CHGNet 0.3.0 (machine-learned potential) run on beta-Si3N4, -3% [1-100] uniaxial strain (remark: without LO-TO splitting) finished: ω_max(Γ) = 960 1/cm; vs measured: unstrained Si3N4 (P63/m): highest zone-centre phonon = 1047 cm⁻¹ (Raman)
DFT (PBEsol) run on hexagonal MoB2 (space group P63/mmc) finished: min. optical phonon freq. at Γ (imag. as negative) = 203.5 1/cm
DFT (PBE) run on Bi2Sb4Te9, freestanding sheet, biaxially strained in plane by +1% finished: electron effective mass m* = 0.09 mₑ
GFN1-xTB (tight binding) run on monoclinic Ni8GeSi7 (space group Pm), -1% biaxial strain parallel to (100) (remark: doubtful: it relaxed to a cell whose proportions differ from the given one's by over 8%) finished: strain energy per atom = 0.913 meV atom⁻¹, mean biaxial stress (tension positive) = -1.037 GPa
SevenNet-l3i5 (machine-learned potential) run on hexagonal Ti6VSiC4 (space group P-6m2), +2% biaxial strain parallel to (10-10) finished: atomic volume = 13 Å3/atom
r2SCANh run on rhombohedral Li4TaCo3O8 (space group R-3m), -4.5% [0001] uniaxial strain finished: magnetic moment per atom = 0.6 μB per atom
MS2 run on GaAl3N4 (space group P-43m), at 12 GPa finished: calculated smallest direct gap = 3.777 eV; vs measured: Al0.75Ga0.25N (alloy, wurtzite, P63mc): band gap = 5.25 eV (film, 300 K, deep-UV photoluminescence)
DFT (PBE) run on orthorhombic Ti2Sn3O10 (space group Cmmm) finished: hole effective mass mh* harmonically averaged over directions = 1.706 mₑ, shear modulus (VRH average) = 93.49 GPa, modulus of elasticity (Hill average) = 240.3 GPa, energy relative to the Cmm2 ordering = -3.809 meV atom⁻¹, polycrystalline Poisson's ratio ν (Hill average) = 0.285
PBEsol+D3+SOC run on trigonal GaAl2PAs2 (space group P3m1) finished: calculated VBM–CBM gap = 1.1 eV
r2SCAN meta-GGA run on AgLiTa2S6 (space group Cmmm) finished: length of lattice vector a = 9.187 angstrom, lattice parameter b = 9.211 angstrom, unit cell dimension c = 4.749 angstrom, ρ = 5.529 g/cm³, mean nearest-neighbour distance = 2.486 angstrom, shortest Ta–neighbor distance in the first coordination shell = 2.374 angstrom
DFT-LDA run on alpha-Ge finished: empirically estimated Vickers hardness = 7.514 GPa, longitudinal sound speed in the polycrystalline material = 5.076 km s⁻¹, S-wave velocity of the polycrystalline material = 3.035 km s⁻¹, θD from elastic constants = 355.1 K; vs measured: microindentation hardness = 7.644 GPa, longitudinal speed of sound = 5.32 km/s, transverse speed of sound = 3.26 km/s, Debye temperature = 374 K (diamond, 300 K)
PET-OMAD-S (machine-learned potential) run on NaTl-type LiGa finished: min. optical phonon freq. at Γ (imag. as negative) = 171.1 1/cm
r2SCAN meta-GGA run on tetragonal MnFe2Pt4Ni5 (space group P4mm), +3% [001] uniaxial strain finished: magnetic moment per atom = 1.3 μB per atom
PBE0@PBE run on cubic BaCl2 finished: calculated smallest direct gap = 7.710 eV
Stillinger-Weber (force field) run on trigonal CdHgZn2Se4 (space group P3m1) (remark: without LO-TO splitting) finished: ω_max(Γ) = 321 1/cm
vdW-DF-C09 run on rhombohedral ScTe2Bi3Se (space group R3m) (remark: doubtful: it includes the strain energy of another functional's geometry) finished: formation energy = -0.3 eV per atom
MACE-MPA-0 (machine-learned potential) run on cubic SiGe3C4 (space group P-43m), -1.5% biaxial strain parallel to (111) finished: strain energy per atom = 6.938 meV atom⁻¹, mean biaxial stress (tension positive) = -6.352 GPa
HSE06@PBE run on hexagonal InAlO3 (space group P63/mmc), +1.5% biaxial strain parallel to (0001) finished: calculated smallest direct gap = 4.207 eV
HSE06 hybrid DFT run on orthorhombic HfP2S6 (space group Fdd2) finished: calculated VBM–CBM gap = 3.3 eV
MS2 run on orthorhombic Sc2AlN3 (space group Immm), (001) plane strained biaxially by +1%, remaining dimensions unchanged finished: calculated VBM–CBM gap = 0.9 eV
PBE+U run on monoclinic V2CrO3F3 (space group P21) finished: length of lattice vector a = 4.693 angstrom, lattice parameter b = 4.716 angstrom, unit cell dimension c = 9.335 angstrom, conventional unit-cell parameter β = 90.50 deg
r2SCAN meta-GGA run on HfZr2Se6 (space group P-3m1) (remark: doubtful: it includes the strain energy of another functional's geometry) finished: formation energy = -1.2 eV per atom
DFT (PBE) run on orthorhombic Pd2FeCo (space group Pmm2), keeping the Mn2FeCo lattice finished: density of states within about 0.2 eV of the Fermi energy = 0.752 states/eV per atom, avg. Fermi velocity vF = 3.325 10⁵ m/s, spin polarisation near the Fermi level = -37.08 %, largest on-site spin moment = 2.502 Bohr magnetons, direction-averaged Drude plasma frequency = 5.861 eV, product of resistivity and electron mean free path, averaged over directions = 7.625 10⁻¹⁶ Ω m²
DFT (PBE) run on monoclinic SiGe5N8 (space group Cc), -0.8% biaxial strain parallel to (001) (remark: doubtful) finished: hole effective mass mh* harmonically averaged over directions = 1.607 mₑ
HSE06@PBE run on rhombohedral Y6MoO12 (space group R-3) finished: calculated VBM–CBM gap = 4.2 eV
DFT-LDA run on KBiS2 (space group R-3m) (remark: without LO-TO splitting) finished: ω_max(Γ) = 256 1/cm
DFT (PBE) run on trigonal MgZnO2 (space group P3m1), +1.2% biaxial strain parallel to (0001) finished: static k value = 8
DFT (PBE) run on hexagonal PbHCl (space group P63/mmc) finished: atomic volume = 21 Å3/atom
DFT (PBEsol) run on hexagonal PbGe3 (space group P-6m2) finished: density of states within about 0.2 eV of the Fermi energy = 0.163 states/eV per atom
DFT-LDA run on tetragonal CaIrSi3 (space group I4mm) (remark: doubtful: it includes the strain energy of another functional's geometry) finished: formation energy = -0.7 eV per atom
DFT (PBEsol) run on LiNbO3-type LiTaO3, -1.6% [0001] uniaxial strain finished: strain energy per atom = 1.902 meV atom⁻¹, σ (uniaxial, tension positive) = -3.564 GPa
DFT (PBEsol) run on cubic Mg4VN4 (space group P-43m), (110) plane strained biaxially by +2.4%, remaining dimensions unchanged finished: density of states within about 0.2 eV of the Fermi energy = 0.344 states/eV per atom, spin polarisation near the Fermi level = 99.75 %, largest on-site spin moment = 1.012 Bohr magnetons, strain energy per atom = 12.80 meV atom⁻¹, mean biaxial stress (tension positive) = 6.833 GPa